Crystal; Space group; Case; measured; Functional; Volume per atom [Å3/atom]
Fe5Ni4Si3; Imm2; -; -; SevenNet-0 (machine-learned potential); 11.2
ZrMn2Zn3; P4/mmm; -1% biaxial strain in the (001) plane; -; N12; 14.6
LiBSe2; I-42d; -; -; SevenNet-l3i5 (machine-learned potential); 18.2
BeSiN2; Pca2_1; -; BeSiN2 (Pna21): volume = 8.36 Å³/atom (diffraction); PBEsol; 8.6
ZrCo2Sb; P6_3/mmc; -; -; r2SCAN+rVV10; 15.3
CoPt3; Pm-3m; +0.75% uniaxial strain along [110]; unstrained CoPt3 (Pm-3m): volume = 14.06 Å³/atom (diffraction); BEEF-vdW; 15.0
Cu2Bi; P63/mmc; -; -; PET-OMAD-S (machine-learned potential); 17.2
Co3Pt4Cu; P4/mmm; -; -; r²SCAN; 13.4
CsLuZnF6; P312; -; -; optB88-vdW; 19.1
Ge2ZrF8; C2/m; -0.5% uniaxial deformation along [010]; -; r2SCAN+rVV10; 14.8
Co4Ga3Al; R-3m; P = 6 GPa; -; PBEsol; 11.1
Pt8SeS7; P1; +0.8% uniaxial deformation along [010]; -; PBEsol; 17.2
MoCu; Pmma; -; -; LDA; 13.0
C3H20Cl2N2O5Pt; P-1; P = 2 GPa; C3H20Cl2N2O5Pt (P-1) at ambient pressure: volume = 9.32 Å³/atom (150 K, diffraction); LDA; 7.3
Y3Pd3CdIn2; Amm2; -; -; r²SCAN; 21.8
monoclinic benzene (C6H6); P21/c; -; volume = 8.58 Å³/atom (296 K, diffraction); rVV10; 9.1
GaAl4N2P3; I-4m2; -0.5% uniaxial deformation along [001]; -; r²SCAN; 15.7
In4SeS3; Cm; -; -; PET-MAD-S 1.6+D3(BJ) (machine-learned potential); 27.2
Hg2Sn2S3Te; P4mm; -; -; r²SCAN; 25.2
Pb7S6Te; R-3m; -; -; r²SCAN; 27.7
Sn7Ge4Si; P3m1; -; -; PET-OMat-S (machine-learned potential); 30.9
LiYbS2; R-3m; -; -; r²SCAN; 19.4
ZnAl2SiN4; I-42m; -; -; PBEsol; 10.4
ZrTe2; P-3m1; -; -; PBEsol; 28.5